{"compound": "Sc3Ni2Zn", "space_group": "P4/mmm", "method": "r2SCAN meta-GGA", "volume [Å³/atom]": 16.5}
{"compound": "BaCaMg", "space_group": "I4mm", "system": "+1% (110) biaxial strain", "method": "WC", "remark": "doubtful: it relaxed to a cell whose proportions differ from the given one's by over 8%", "volume [Å³/atom]": 38.7}
{"compound": "VRhZn", "space_group": "P4/nmm", "method": "optB88-vdW", "volume [Å³/atom]": 13.7}
{"compound": "CuYTe2", "space_group": "I-42d", "method": "r2SCAN meta-GGA", "volume [Å³/atom]": 33.2}
{"compound": "Nb5Mn", "space_group": "Cmmm", "method": "HSE06 hybrid DFT", "volume [Å³/atom]": 16.6}
{"compound": "lautite (CuAsS)", "method": "HSE06 hybrid DFT", "volume [Å³/atom]": 19.6, "experiment": "volume = 19.35 Å³/atom (298 K, diffraction)"}
{"compound": "AuAlSe2", "space_group": "P-4m2", "method": "r2SCAN+rVV10", "volume [Å³/atom]": 22.7}
{"compound": "CaScZn4", "space_group": "Pmmm", "method": "HSE06 hybrid DFT", "volume [Å³/atom]": 19.4}
{"compound": "SnGeSTe", "space_group": "Pmn21", "method": "DFT-LDA", "volume [Å³/atom]": 24.9}
{"compound": "Ta4AlGe", "space_group": "I422", "method": "DFT (PBEsol)", "volume [Å³/atom]": 16.6}
{"compound": "Ni7Al", "space_group": "I4/mmm", "system": "-1.5% (100) biaxial strain", "method": "HSE06 hybrid DFT", "remark": "doubtful", "volume [Å³/atom]": 10.9}
{"compound": "Pt4Pd6LiAu", "space_group": "I4/mmm", "method": "r2SCAN meta-GGA", "volume [Å³/atom]": 15.0}
{"compound": "BaMgAl3", "space_group": "I-4m2", "system": "+1% uniaxial deformation along [100]", "method": "SevenNet-l3i5 (machine-learned potential)", "volume [Å³/atom]": 25.3}
{"compound": "SbSCl", "space_group": "C2/m", "method": "HSE06+D3(BJ)", "volume [Å³/atom]": 24.0}
{"compound": "SrCaI4", "space_group": "P2/m", "system": "+2% (100) biaxial strain", "method": "SevenNet-0+D3(BJ) (machine-learned potential)", "volume [Å³/atom]": 42.4}
{"compound": "YAl2", "space_group": "P63/mmc", "method": "HSEsol+SOC", "volume [Å³/atom]": 19.9}
{"compound": "NaCl-type gallium(III) nitride", "method": "GFN1-xTB (tight binding)", "volume [Å³/atom]": 11.0, "experiment": "GaN (P63mc): volume = 11.52 Å³/atom (diffraction)"}
{"compound": "ZrNb5C6", "space_group": "P4/mmm", "method": "PET-MAD-S 1.6 (machine-learned potential)", "volume [Å³/atom]": 11.6}
{"compound": "Ag2CdGeSe3Te", "space_group": "Cm", "system": "-0.8% (010) biaxial strain", "method": "HSEsol", "volume [Å³/atom]": 26.6}
{"compound": "Sn3SeTe2", "space_group": "P3m1", "method": "CHGNet 0.3.0 (machine-learned potential)", "volume [Å³/atom]": 31.2}
{"compound": "SrNiZn2", "space_group": "R3m", "method": "PET-OMat-S (machine-learned potential)", "volume [Å³/atom]": 21.5}
{"compound": "Sr2Mn2OTe2F2", "space_group": "I4/mmm", "method": "SevenNet-l3i5 (machine-learned potential)", "volume [Å³/atom]": 20.7}
{"compound": "Ag2Zn3Al", "space_group": "R-3m", "method": "DFT (PBEsol)", "volume [Å³/atom]": 15.2}
{"compound": "Al2BiPTe4", "space_group": "P2/m", "method": "DFT-LDA", "volume [Å³/atom]": 25.8}